Calculated properties

PdPtSn2 (P-3m1) by PET-OMat-S (machine-learned potential) => elastic constant C44 50.57 GPa, Hill-averaged Poisson ratio 0.362, longitudinal acoustic velocity (polycrystalline average) 3.757 km s⁻¹, v_t (polycrystal) 1.747 km s⁻¹, θ_D from elastic constants 213.0 K
AgAlRuTi (I-4m2) by PBEsol => elastic constant C44 68.75 GPa
hcp Mg (P63/mmc) by MEAM (force field) => elastic constant C44 17.14 GPa, Hill-averaged Poisson ratio 0.282, longitudinal acoustic velocity (polycrystalline average) 5.976 km s⁻¹, v_t (polycrystal) 3.295 km s⁻¹, θ_D from elastic constants 383.4 K [observed: C44 16.4 GPa (single crystal, 298 K), Poisson's ratio 0.289 (300 K), longitudinal speed of sound 5.77 km/s (ultrasonic), transverse speed of sound 3.05 km/s (298 K, annealed), Debye temperature 400 K (hcp)]
fcc Ir (Fm-3m), pressurized to 12 GPa by PBEsol => elastic constant C44 317.1 GPa, Hill-averaged Poisson ratio 0.251, longitudinal acoustic velocity (polycrystalline average) 5.888 km s⁻¹, v_t (polycrystal) 3.397 km s⁻¹, θ_D from elastic constants 469.4 K [observed: Ir (Fm-3m) at ambient pressure: C44 256 GPa (single crystal, 300 K), Poisson's ratio 0.26, transverse speed of sound 3.145 km/s (298 K, quasi-isotropic), Debye temperature 420 K (low-temperature value); Ir (fcc, Fm-3m) at ambient pressure: longitudinal speed of sound 5380 m/s (293 K)]
fluorite-type Al2Cu by PBEsol => elastic constant C44 66.77 GPa, Hill-averaged Poisson ratio 0.263, longitudinal acoustic velocity (polycrystalline average) 6.684 km s⁻¹, v_t (polycrystal) 3.793 km s⁻¹, θ_D from elastic constants 502.5 K [observed: Al2Cu (I4/mcm): Poisson's ratio 0.34, Debye temperature 402 K (single crystal, from elastic constants, pulse-echo-overlap elastic constants at 4.2 K)]
BiNaS2 (R-3m) by PET-OMAD-S (machine-learned potential) => elastic constant C44 26.93 GPa, Hill-averaged Poisson ratio 0.244, longitudinal acoustic velocity (polycrystalline average) 3.820 km s⁻¹, v_t (polycrystal) 2.224 km s⁻¹, θ_D from elastic constants 256.5 K
TiWAlC (P-6m2) by PET-OMAD-S (machine-learned potential) => elastic constant C44 128.2 GPa, Hill-averaged Poisson ratio 0.230, longitudinal acoustic velocity (polycrystalline average) 6.100 km s⁻¹, v_t (polycrystal) 3.610 km s⁻¹, θ_D from elastic constants 504.2 K
TaMoCAs (P3m1) by SevenNet-l3i5 (machine-learned potential) => elastic constant C44 75.61 GPa, Hill-averaged Poisson ratio 0.327, longitudinal acoustic velocity (polycrystalline average) 5.205 km s⁻¹, v_t (polycrystal) 2.638 km s⁻¹, θ_D from elastic constants 367.1 K
GeMgN2 (R-3m) by PET-MAD-S 1.6 (machine-learned potential) => elastic constant C44 141.8 GPa, Hill-averaged Poisson ratio 0.202, longitudinal acoustic velocity (polycrystalline average) 8.652 km s⁻¹, v_t (polycrystal) 5.288 km s⁻¹, θ_D from elastic constants 825.0 K
AlN4ScY2 (R-3m) by PET-OMat-S (machine-learned potential) => elastic constant C44 105.5 GPa, Hill-averaged Poisson ratio 0.262, longitudinal acoustic velocity (polycrystalline average) 7.668 km s⁻¹, v_t (polycrystal) 4.356 km s⁻¹, θ_D from elastic constants 623.9 K
BeHfSi (P63/mmc) by PET-OMAD-S (machine-learned potential) => elastic constant C44 134.2 GPa, Hill-averaged Poisson ratio 0.168, longitudinal acoustic velocity (polycrystalline average) 5.982 km s⁻¹, v_t (polycrystal) 3.779 km s⁻¹, θ_D from elastic constants 515.7 K
rock-salt NbC (Fm-3m) by PBEsol => elastic constant C44 181.7 GPa, Hill-averaged Poisson ratio 0.219, longitudinal acoustic velocity (polycrystalline average) 8.836 km s⁻¹, v_t (polycrystal) 5.299 km s⁻¹, θ_D from elastic constants 784.8 K [observed: C44 150 GPa (rock salt, single crystal), Poisson's ratio 0.21 (fcc), Debye temperature 637 K (NaCl type, 298 K, diffraction, X-ray Debye-Waller factors)]